First-principles data

monoclinic Sr2Ti3Nb4O18 [P2_1/c], F-on-O substitution / the study of a defect in HSE06 (on r2SCAN's structures) / deepest defect transition level measured from the nearer of the VBM and CBM (HSE06) 0.56 eV / HSE06 dopant donor ionization energy EC − ED 0.56 eV
tetragonal ordered CdTe0.75Se0.25 [I-42m], neutral Se-site vacancy, Se-rich / r2SCAN+rVV10 / formation enthalpy 3.01 eV
orthorhombic HoRh4Si2 [Pnma], (410) surface / RPBE / RPBE adsorption energy of H -0.91 eV / CO adsorption energy (RPBE) -1.976 eV / RPBE adsorption energy of H relative to that of CO 1.07 eV
tetragonal ThCo2Ge2 [I4/mmm], (103) surface / the study of adsorption in BEEF-vdW (on RPBE's structures) / σ_BEEF-vdW(ΔE_ads(O)) 0.40 eV
orthorhombic Ti2Pt3 [Cmcm], (101) surface / r2SCAN meta-GGA / surface energy 1.92 J m-2
SrMg8Hg3S12 [P1] / r2SCANh / formation energy per atom -1.34 eV atom⁻¹
ZnSn(BO3)2 [R-3] / r2SCAN meta-GGA / ρ_calc 5.20 g/cm3 / decomposition energy (negative if stable) 12 meV per atom / cohesive energy of the solid 5.61 eV atom⁻¹
orthorhombic Zr2Be2Pb [Cmmm] / r2SCAN meta-GGA / ρ_calc 7.85 g/cm3 / decomposition energy (negative if stable) 28 meV per atom / cohesive energy of the solid 4.68 eV atom⁻¹ / Fermi-level density of states 0.39 per eV per atom
monoclinic LaAsO3 [P2_1/c], (110) surface / HSE06, as a correction to r2SCAN+rVV10 (remark: the crystal distorts in a learned potential) / HSE06 ionization potential 5.89 eV / depth of the HSE06 conduction band edge below the vacuum level at the most stable surface 1.10 eV
orthorhombic Li2NiSiO4 (lithium nickel silicate) [Pmn2_1] / r2SCAN meta-GGA / largest local moment 1.59 μ_B / net magnetization 0.00 T / lowest energy among non-FM spin configurations, referenced to FM -12 meV per magnetic atom
orthorhombic lanthanum scandate / HSE06 hybrid DFT / formation energy per atom -3.68 eV atom⁻¹
tetragonal ordered ZnSn0.5Si0.5P2 [I-4], interstitial Al atom / a hydrogen-like model (on r2SCAN's band mass) (remark: a hydrogen-like estimate) / depth of the donor charge transition level from the CBM 0.04 eV
triclinic FeTiO3 (iron(II) titanate) [P-1] / r2SCAN+U / ρ_calc 4.74 g/cm3 / decomposition energy (negative if stable) -15 meV per atom; vs expt.: FeTiO3 (ilmenite, R-3): density = 4.7 g/cm³
tetragonal Pt3Sb [I4/mmm] / r2SCAN meta-GGA / cell volume per atom 16.9 Å^3/atom
triclinic C5H4O2N4 [P-1], Co-on-N substitution / the study of a defect (r2SCAN+rVV10, against HSE06's band edges) / E_form (mid-gap Fermi level, growth conditions favoring the defect) 2.24 eV
Pt4Te3I4 [P-1] / r2SCAN+rVV10 / theoretical min. direct gap 0.77 eV / theoretical fundamental gap including spin–orbit effects 0.57 eV
cubic Bi4Ge3O12 (bismuth germanate) [I-43d] / HSE06 hybrid DFT / theoretical band gap 4.99 eV; vs expt.: band gap = 4.1 eV (eulytite, 298 K, approximate value)
V2RuGe [F-43m] / r2SCAN meta-GGA / bulk modulus B0 207 GPa
monoclinic YCu2Te3 [C2/m] / r2SCAN+rVV10 / cell volume per atom 26.9 Å^3/atom
triclinic InMo6Se4S4 [P1], (001) surface, slab: large / RPBE (remark: relaxed again to a volume 8% larger than its try's) / RPBE adsorption energy of Cl -0.70 eV
orthorhombic VCoSi [Pnma] / r2SCAN meta-GGA / shear modulus 122 GPa / Young's modulus 302 GPa
Hf5Zr3N2 [C2/m], (20-1) surface / r2SCAN meta-GGA (remark: on (20−1), O next to Hf and Zr, H to Hf) / r2SCAN dissociative adsorption energy of H2O (adjacent fragments) -3.74 eV
PrInS2 [R-3m] / r2SCAN+rVV10 (remark: 4f moments left out) / total magnetic moment per atom 0.00 μ_B/atom
tetragonal HoAsO4 (holmium arsenate) [I4_1/amd] / r2SCAN meta-GGA / cell volume per atom 12.9 Å^3/atom
monoclinic Ge2SiSe6 [C2/c] / G0W0 from r2SCAN (with r2SCAN's spin-orbit coupling added) / theoretical G0W0+SOC direct band gap 2.37 eV / lowest direct bandgap relative to the fundamental bandgap (one-shot GW with spin-orbit interaction) 0.00 eV
kesterite Cu2BeSnSe4 / HSE06 hybrid DFT / theoretical min. direct gap 1.23 eV / theoretical fundamental gap including spin–orbit effects 1.14 eV
tetragonal ordered Cd0.25Zn0.75Se [I-42m] / HSE06 hybrid DFT / theoretical min. direct gap 2.11 eV / theoretical fundamental gap including spin–orbit effects 1.97 eV; vs expt.: Cd0.25Zn0.75Se (alloy, F-43m): band gap = 2.46 eV (film, 15 K, photoluminescence)
orthorhombic CuCd2InS4 [Pmn2_1] / HSE06 hybrid DFT / theoretical min. direct gap 1.53 eV / theoretical fundamental gap including spin–orbit effects 1.52 eV
tetragonal Ir2NbAl [P4/mmm] / r2SCAN meta-GGA / formation energy per atom -0.88 eV atom⁻¹
monoclinic Ag4P2S7 [C2/c] / r2SCAN meta-GGA / formation energy per atom -0.26 eV atom⁻¹
Ruddlesden-Popper Ba2ZrO4, interstitial Ni atom / r2SCAN meta-GGA / binding energy of a single interstitial Ni atom -3.02 eV / change in cell volume induced by one extra nickel atom 10.0 Å3 / ΔM_tot of the cell on adding one Ni atom 0.00 μ_B
orthorhombic VCr2Si6 [C222] / r2SCAN meta-GGA / ρ_calc 5.01 g/cm3 / decomposition energy (negative if stable) 25 meV per atom / cohesive energy of the solid 4.71 eV atom⁻¹ / Fermi-level density of states 0.25 per eV per atom